Calculated properties

intermetallic LaIrAl<sub>2</sub> (R3m, no. 160), indium incorporated on the aluminum sublattice (site 2 of 2), substituted fraction x = 1/16; DFT-r2SCAN; cell length a: 4.370 Å; c lattice constant: 16.08 Å; average of the 6 shortest interatomic distances from the doping site: 2.826 Å; ΔV/V (per-atom volumes): 0.636 %
In<sub>2</sub>CAt<sub>2</sub> (P-3m1, no. 164); r2SCAN+D3(BJ); cell length a: 3.799 Å; c lattice constant: 10.49 Å; density ρ: 8.381 g cm⁻³; average nearest-neighbor distance: 2.755 Å; avg. distance from In to its 3 NNs: 2.484 Å
Mg<sub>2</sub>Cd<sub>2</sub>STe<sub>3</sub> (P1, no. 1), bismuth incorporated on the tellurium sublattice (next to 3 Cd and 1 Mg), substituted fraction x = 1/12; DFT-r2SCAN; cell length a: 4.392 Å; b: 7.815 Å; c lattice constant: 7.806 Å; average of the 4 shortest interatomic distances from the doping site: 2.857 Å; ΔV/V (per-atom volumes): 0.329 %
intermetallic Mn<sub>2</sub>CoAl (F-43m, no. 216), tungsten incorporated on the cobalt sublattice, substituted fraction x = 1/8; DFT-r2SCAN (remark: doubtful); cell length a: 5.934 Å; average of the 8 shortest interatomic distances from the doping site: 2.657 Å; ΔV/V (per-atom volumes): 1.398 %
intermetallic Yb<sub>3</sub>Pt<sub>4</sub> (R-3, no. 148); DFT-r2SCAN (remark: doubtful); cell length a: 13.08 Å; c lattice constant: 5.636 Å [experiment: a = 12.888, c = 5.629 Å (diffraction)]
BeZnTe<sub>2</sub> (beryllium zinc telluride) (P3m1, no. 156); DFT-r2SCAN; cell length a: 4.151 Å; c lattice constant: 6.863 Å
intermetallic Zr<sub>5</sub>CdPb<sub>3</sub> (P6<sub>3</sub>/mcm, no. 193); DFT-r2SCAN; cell length a: 8.878 Å; c lattice constant: 5.999 Å; density ρ: 9.652 g cm⁻³; average nearest-neighbor distance: 2.966 Å; avg. distance from Cd to its 8 NNs: 2.933 Å
intermetallic MnAuZn<sub>6</sub> (P4/mmm, no. 123); DFT-PBEsol; cell length a: 3.923 Å; c lattice constant: 7.231 Å
K3TaSe2Po2 (Fmm2), Hf substituting for Ta, 1 in 4; DFT-r2SCAN; cell length a: 11.39 Å; b: 12.40 Å; c lattice constant: 8.618 Å; average of the 2 shortest interatomic distances from the doping site: 2.475 Å; ΔV/V (per-atom volumes): 0.218 %
Lu2Ni2In (P4/mbm), Mg substituting for In, 1 in 6; DFT-r2SCAN; cell length a: 7.250 Å; c lattice constant: 3.538 Å; average of the 14 shortest interatomic distances from the doping site: 3.177 Å; ΔV/V (per-atom volumes): 0.220 %
intermetallic HfRh<sub>2</sub>Zn (P4/mmm, no. 123); DFT-r2SCAN; cell length a: 4.203 Å; c lattice constant: 3.399 Å
InGaSe<sub>3</sub> (indium gallium selenide) (Cc, no. 9); DFT-r2SCAN; cell length a: 6.983 Å; b: 12.06 Å; c lattice constant: 7.003 Å; density ρ: 5.086 g cm⁻³; average nearest-neighbor distance: 2.427 Å; angle between the a and c axes of the conventional cell: 111.1 degrees